When SnSeTe [P-3m1] (+3% biaxial strain in the (0001) plane) is calculated with DFT (LDA) (remark: doubtful), the near-Fermi-level density of states (DOS, window half-width ≈ 0.2 eV) is 0.584 states/eV per atom and the strain-induced change in total energy is 5.620 meV atom⁻¹.
We ran r2SCAN+D3(BJ) on Cd2Si (cadmium silicide) [Fm-3m] and found that its near-Fermi-level density of states (DOS, window half-width ≈ 0.2 eV) is 0.186 states/eV per atom and its average band velocity magnitude at EF is 9.253 10⁵ m/s.
We ran hybrid DFT (HSE06) on intermetallic CaMg2Pt3 [P4/mmm] and found that its near-Fermi-level density of states (DOS, window half-width ≈ 0.2 eV) is 0.245 states/eV per atom.
When intermetallic VNi6Bi [P4/mmm] (-3% biaxial strain in the (001) plane) is calculated with HISS, the near-Fermi-level density of states (DOS, window half-width ≈ 0.2 eV) is 0.408 states/eV per atom, the strain-induced change in total energy is 18.66 meV atom⁻¹ and the average in-plane stress (tensile positive) is -8.996 GPa.
When ZrNi2Si2 (zirconium nickel silicide) [I4/mmm] (-0.75% biaxial strain in the (110) plane) is calculated with GAM, the near-Fermi-level density of states (DOS, window half-width ≈ 0.2 eV) is 0.594 states/eV per atom, the strain-induced change in total energy is 2.517 meV atom⁻¹ and the average in-plane stress (tensile positive) is -3.698 GPa.
When HfNbGaC (hafnium niobium gallium carbide) [P-3m1] is calculated with hybrid DFT (HSE06), the near-Fermi-level density of states (DOS, window half-width ≈ 0.2 eV) is 0.230 states/eV per atom.
When intermetallic Ti3Cu4 [I4/mmm] (+1% biaxial strain in the (001) plane) is calculated with r2SCAN+D3(BJ)-ATM, the near-Fermi-level density of states (DOS, window half-width ≈ 0.2 eV) is 0.398 states/eV per atom, the near-EF spin polarization is -6.50 % and the maximum local spin moment is 0.377 μB. When unstrained Ti3Cu4 (I4/mmm) is measured, the ordered moment is 0.17 μB (single crystal, for Ti, 5 K, single-crystal neutron diffraction).
When Rb2PdF5 [P4/mmm] (-2.4% biaxial strain in the (100) plane) is calculated with MS0, the near-Fermi-level density of states (DOS, window half-width ≈ 0.2 eV) is 0.059 states/eV per atom.